DFT results

CsMgSe$_{2}$TeY (Cmcm) by r2SCAN+rVV10 => mean atomic volume 34.2 Å³ per atom
L21 AlCo$_{2}$Fe by DFT-PBE => formation energy from the elements -0.36 eV per atom; vs measured: AlCo2Fe (alloy, Pm-3m): formation enthalpy -90 kJ/mol (298 K, high-temperature direct synthesis calorimetry)